Computed values

[PBE] calcite-type FeBO3 (R-3c): mean atomic volume = 9.2 Å3/atom [experiment: volume 8.95 Å³/atom (diffraction)]
[r²SCAN] ScAu (Pm-3m): mean atomic volume = 19.4 Å3/atom [experiment: volume 19.14 Å³/atom (diffraction)]
[MS2] B2 AuY (Pm-3m): mean atomic volume = 22.8 Å3/atom [experiment: volume 22.54 Å³/atom (diffraction)]
[rVV10] NaMnF3 (Pnma): mean atomic volume = 12.8 Å3/atom [experiment: volume 12.76 Å³/atom (diffraction)]
[HSEsol] BN (F-43m): mean atomic volume = 5.8 Å3/atom [experiment: volume 5.91 Å³/atom (diffraction)]
[r2SCAN+D4] demicheleite-(Cl) (BiClS) (Pnma): mean atomic volume = 26.1 Å3/atom [experiment: volume 25.33 Å³/atom (diffraction)]
[RPBE] grossular garnet Al2Ca3O12Si3: mean atomic volume = 11.0 Å3/atom [experiment: volume 10.40 Å³/atom (298 K, diffraction)]
[r²SCAN] CsHgSe3Y (Cmcm): mean atomic volume = 32.0 Å3/atom [experiment: volume 30.65 Å³/atom (153 K, diffraction)]
[MS2] zinc blende AlAs (F-43m): mean atomic volume = 22.7 Å3/atom [experiment: volume 22.67 Å³/atom (diffraction)]
[optB86b-vdW] LaO4P (P2_1/c): mean atomic volume = 12.8 Å3/atom [experiment: volume 12.79 Å³/atom (diffraction)]
[LDA] ISbTe (C2/m): mean atomic volume = 33.0 Å3/atom [experiment: volume 34.63 Å³/atom (diffraction)]
[B3LYP] CoB (Pnma): mean atomic volume = 7.7 Å3/atom [experiment: volume 7.86 Å³/atom (diffraction)]